RbNaO6 in C2/m was studied in HSE06 hybrid DFT (remark: without LO-TO splitting), where its highest-frequency Γ mode without LO–TO splitting equals 1413 cm^-1.

Within GGA-PBEsol, Sc$_{2}$CuSn in #123 (remark: without LO-TO splitting) is found to have a highest-frequency Γ mode without LO–TO splitting of 242 cm^-1.

Within MACE-MPA-0+D3(BJ) (machine-learned potential), Hf2N2Se in Immm (remark: without LO-TO splitting) is found to have a highest-frequency Γ mode without LO–TO splitting of 532 cm^-1.

CsRbPtH$_{2}$ in #160 was studied in SevenNet-l3i5 (machine-learned potential) (remark: doubtful: it relaxed to a cell whose proportions differ from the given one's by over 8%; without LO-TO splitting), where its highest-frequency Γ mode without LO–TO splitting equals 2604 cm^-1.

Cu$_{3}$Sn in #194 was studied in GGA-PBEsol (remark: without LO-TO splitting), where its highest-frequency Γ mode without LO–TO splitting equals 229 cm^-1.

Within GGA-PBEsol, NaZnSH in #166 (remark: without LO-TO splitting) is found to have a highest-frequency Γ mode without LO–TO splitting of 1630 cm^-1.

monoclinic BaHfSiO5 in C2/c was studied in r2SCAN meta-GGA (remark: without LO-TO splitting), where its highest-frequency Γ mode without LO–TO splitting equals 940 cm^-1.

Li$_{2}$BaSe$_{2}$ in #164 (on the lattice of Li2SrSe2) was studied in GGA-PBEsol (remark: without LO-TO splitting), where its highest-frequency Γ mode without LO–TO splitting equals 409 cm^-1.

HfTi2Ru3 in P4/mmm was studied in GGA-PBEsol (remark: without LO-TO splitting), where its highest-frequency Γ mode without LO–TO splitting equals 351 cm^-1.

Within PET-MAD-S 1.6+D3(BJ) (machine-learned potential), SO2 in P1 (at 0.5 GPa) (remark: without LO-TO splitting) is found to have a highest-frequency Γ mode without LO–TO splitting of 1308 cm^-1. Experiment gives SO2 (Aea2) at ambient pressure a highest zone-centre phonon of 1322 cm⁻¹ (infrared absorption).

Within GGA-PBEsol, ordered Mg$_{0.25}$Cd$_{0.5}$Zn$_{0.25}$Te in #160 (remark: without LO-TO splitting) is found to have a highest-frequency Γ mode without LO–TO splitting of 267 cm^-1.

Zr$_{4}$Ga$_{3}$Si$_{5}$ in #8 was studied in PET-OMat-S (machine-learned potential) (remark: without LO-TO splitting), where its highest-frequency Γ mode without LO–TO splitting equals 343 cm^-1.